Computed values

With WC, we obtain for trigonal Ti2Nb3CrN6 (space group P3m1) (+1% strain applied along the [11-20] axis) a net magnetization of 0.18 μB/atom.
Calculations on L10 CoNi with PET-OMat-S (machine-learned potential) yield an elastic stiffness c44 of 133.4 GPa, a Poisson's ratio (Voigt–Reuss–Hill average) of 0.290, a vL (polycrystal) of 5.944 km/s, an isotropic aggregate VS of 3.233 km/s and a Debye temperature from elastic constants of 485.4 K.
Calculations on MnFe2Co2Ni7 (space group Amm2) (-3.6% biaxial strain in the (001) plane) with MEAM (force field) yield an E(ε) − E(0) of 32.52 meV/atom and a mean in-plane stress σ∥ (positive = tensile) of -13.17 GPa.
With PBEsol, we obtain for monoclinic RuNiSi2 (space group P2_1) a lowest zone-centre optic mode frequency (negative when imaginary) of 143.9 cm-1.
Calculations on tetragonal ordered Sn0.125Si0.875 (space group I-42m) (at the lattice parameters of GeSi7) with r2SCAN yield an elastic stiffness c33 of 174.1 GPa, an elastic stiffness c44 of 76.09 GPa, a Poisson's ratio (Voigt–Reuss–Hill average) of 0.266, a vL (polycrystal) of 7.815 km/s, an isotropic aggregate VS of 4.416 km/s and a Debye temperature from elastic constants of 534.9 K.
In the lab, unstrained AlCu (η, C2/m) shows a density of 5.31 g/cm³. With r2SCAN, we obtain for triclinic AlCu (space group P-1) (-2% strain applied along the [001] axis) an a-axis lattice constant of 4.070 Å, a lattice parameter b of 6.340 Å, a lattice constant c of 6.206 Å, a density of 5.546 g/cm3, a mean nearest-neighbour distance of 2.430 Å and a shortest bond length from Al to its first coordination sphere of 2.368 Å.
With MACE-MPA-0 (machine-learned potential), we obtain for tetragonal ordered PbS0.5Se0.5 (space group P4/mmm) (-1% strain applied along the [001] axis) an E(ε) − E(0) of 0.936 meV/atom and a uniaxial stress (tension positive) of -1.062 GPa.
Calculations on trigonal SnSi5C6 (space group P3m1) (+1.5% strain applied along the [11-20] axis) with HSE06@PBE yield a calculated lowest direct band-gap energy E_dir of 3.445 eV.
With PET-MAD-S 1.6 (machine-learned potential), we obtain for LaAlInN3 (space group P3m1) an E_form of -0.71 eV atom⁻¹.
With r2SCAN+D3(BJ), we obtain for rhombohedral MoReS4 (space group R3m) (external pressure of 3 GPa) a volume per atom of 16.9 Å^3/atom.
Experiment gives unstrained K4SnO4 (P-1) a volume of 19.83 Å³/atom (diffraction). With MACE-MPA-0 (machine-learned potential), we obtain for triclinic K4SnO4 (space group P-1) (under biaxial strain of -0.5% in the (001) plane) a volume per atom of 21.1 Å^3/atom.
With r2SCAN, we obtain for β-K2CO3 (ε = +1.5% along [010], all other strain components zero) (remark: doubtful) a hole effective mass mh* harmonically averaged over directions of 4.824 m₀.
Calculations on tetragonal RuCo2PdSi8 (space group P4/mmm) with PBEsol yield a density of 5.524 g/cm3, a mean nearest-neighbour distance of 2.327 Å, an a-axis lattice constant of 5.319 Å, a lattice constant c of 5.844 Å and an average Pd-site bond length (8 nearest neighbors) of 2.492 Å.
Calculations on tetragonal BaPbAl4Te8 (space group P422) with PBE yield an electron effective mass of 0.30 m₀.
Measurements on unstrained TiN (Fm-3m) find a volume of 9.49 Å³/atom (diffraction). Calculations on rock-salt TiN (space group Fm-3m) (-2% uniaxial strain along [001]) with PET-OMat-S (machine-learned potential) yield a volume per atom of 9.5 Å^3/atom.
With GFN1-xTB (tight binding), we obtain for Al3P2As (space group P3m1) (+0.75% biaxial strain in the (10-10) plane) a volume per atom of 21.7 Å^3/atom.
With PBE, we obtain for monoclinic NbV3O8 (space group Cm) (opposite spins on successive (010) layers) (remark: doubtful: it includes the strain energy of another functional's geometry) a ΔE with respect to the FM-initialized state of 21.58 meV per V atom.
Calculations on TaGe2 (space group I4/mmm) (+3% uniaxial strain along [100]) with rev-vdW-DF2 yield a lowest zone-centre optic mode frequency (negative when imaginary) of 145.4 cm-1.
Calculations on rhombohedral GeTi3O8 (space group R3m) (under biaxial strain of +1.2% in the (0001) plane) with PBEsol yield an electron effective mass of 1.30 m₀.
Calculations on hexagonal CaCo2Ag3 (space group P6/mmm) with PBE yield an a-axis lattice constant of 9.216 Å and a lattice constant c of 4.502 Å.
With PBE, we obtain for tetragonal ScCr4As2 (space group P4_2/mnm) a net magnetization of 0.00 μB/atom.
With LDA, we obtain for α-GeTe (space group R3m) (-1% biaxial strain in the (0001) plane) an E(ε) − E(0) of 1.825 meV/atom and a mean in-plane stress σ∥ (positive = tensile) of -1.108 GPa.
Calculations on monoclinic CoV2S2Se2 (space group Cm) with LDA yield a volume per atom of 14.5 Å^3/atom.
Calculations on hexagonal MoB2 (space group P6_3/mmc) (external pressure of 8 GPa) with rev-vdW-DF2 yield an electronic DOS in a window of about ±0.4 eV centered on the Fermi energy of 0.274 states/eV per atom.